Computed values

rhombohedral Pb4AlV3O13 (space group R3m)
functional: PBE+U
lattice constant a: 7.249 Å
lattice constant c: 17.57 Å

rhombohedral CoPd (space group R-3m), -1.5% uniaxial strain along [0001]
functional: RPBE
density of states within about 0.2 eV of the Fermi level: 1.081 states/eV per atom
mean Fermi velocity: 3.539 10⁵ m/s
spin polarisation near the Fermi level: -75.61 %
largest spin moment on one atom: 1.898 μB
measured: unstrained CoPd (alloy, Fm-3m): ordered moment = 2 μB (for Co, neutron diffuse scattering)

PbSnS2 (space group R-3m)
functional: MACE-MPA-0 (machine-learned potential)
volume: 26.2 Å³ per atom

lonsdaleite (C) (space group P63/mmc), at 4 GPa
functional: GFN1-xTB (tight binding)
computed smallest direct gap: 5.746 eV
measured: C (diamond, Fd-3m) at ambient pressure: smallest direct gap = 7.0 eV (approximate, optical spectrum threshold)

In2GaSe4, two-dimensional structure, -1.5% biaxial strain in its plane
functional: RPBE
remark: doubtful
work function: 3.92 eV

cubic Na3AgO (space group Pm-3m), -2.4% biaxial strain in the (001) plane
functional: DFT (LDA)
volume: 17.5 Å³ per atom

TiVSi4 (space group Amm2)
functional: DFT-PBE
remark: doubtful: it includes the strain energy of another functional's geometry
formation energy: -0.41 eV per atom

trigonal ordered CdS0.75Se0.25 (space group P3m1)
functional: DFT-PBE
lattice constant a: 4.241 Å
lattice constant c: 13.83 Å
density: 4.816 g/cm³
mean distance to the nearest neighbour: 2.581 Å
shortest distance from S to its first shell of neighbours: 2.567 Å
longest distance from S to its first shell of neighbours: 2.580 Å

monoclinic WVSe4 (space group P21/c), no spin
functional: RPBE
density of states within about 0.4 eV of the Fermi level: 0.727 states/eV per atom

CaO
functional: DFT (r2SCAN)
volume: 13.9 Å³ per atom
measured: volume = 13.92 Å³/atom (300 K, diffraction)

hexagonal ordered Zr0.5Ti0.5N (space group P-6m2)
functional: PW91
formation energy: -1.64 eV per atom

CaGa2P2 (space group P63/mmc)
functional: CHGNet 0.3.0 (machine-learned potential)
lowest optical phonon at the zone centre (negative if imaginary): 36.95 cm⁻¹